PBE run on tetragonal ZnEu2Ge2OS6 (P-421m, No. 113) finished: mean atomic volume = 22.9 Å3/atom
vdW-DF2 run on perovskite calcium metastannate finished: mean atomic volume = 13.4 Å3/atom [experimental value: volume 12.42 Å³/atom (diffraction)]
r2SCANh run on orthorhombic ScSI (Pmmn, No. 59) finished: mean atomic volume = 31.1 Å3/atom
PBE run on monoclinic zirconium chloride (P2/c, No. 13) finished: mean atomic volume = 35.8 Å3/atom [experimental value: volume 27.82 Å³/atom (diffraction)]
BLYP run on monoclinic Pb2RbCl5 (P21/c, No. 14) finished: mean atomic volume = 37.5 Å3/atom
SCAN run on Ca3Ga3TaSi2O14 (P321) finished: mean atomic volume = 12.2 Å3/atom [experimental value: volume 12.34 Å³/atom (293 K, diffraction)]
revPBE run on Ba2YInTe5 (Cmc21) finished: mean atomic volume = 38.8 Å3/atom [experimental value: volume 35.49 Å³/atom (153 K, diffraction)]
revPBE+D3 run on monoclinic tungstia (P21/c, No. 14) (remark: D3 may have made this false) finished: mean atomic volume = 13.7 Å3/atom [experimental value: volume 13.24 Å³/atom (diffraction)]
r2SCAN+D4 run on tetragonal Ru2USi2 (I4/mmm, No. 139) finished: mean atomic volume = 16.4 Å3/atom [experimental value: volume 17.16 Å³/atom (diffraction)]
LDA run on cubic copper monofluoride (F-43m, No. 216) finished: mean atomic volume = 12.7 Å3/atom
vdW-DF2 run on tetragonal AuCsBr3 perovskite (I4/mmm, No. 139) finished: mean atomic volume = 38.1 Å3/atom
revPBE+D3 run on trigonal Zn2CaN2 (P-3m1, No. 164) finished: mean atomic volume = 12.1 Å3/atom
PBE0 run on GdPd3 (Pm-3m) finished: mean atomic volume = 17.5 Å3/atom [experimental value: volume 16.98 Å³/atom (diffraction)]
PBE0 run on trigonal palladium thiophosphate (P-3m1, No. 164) finished: mean atomic volume = 25.7 Å3/atom [experimental value: volume 22.54 Å³/atom (diffraction)]
revPBE run on chalcopyrite copper aluminum selenide finished: mean atomic volume = 22.8 Å3/atom [experimental value: volume 21.54 Å³/atom (diffraction)]
r2SCAN run on cubic rubidium tetrahydridoborate (F-43m, No. 216) finished: mean atomic volume = 13.9 Å3/atom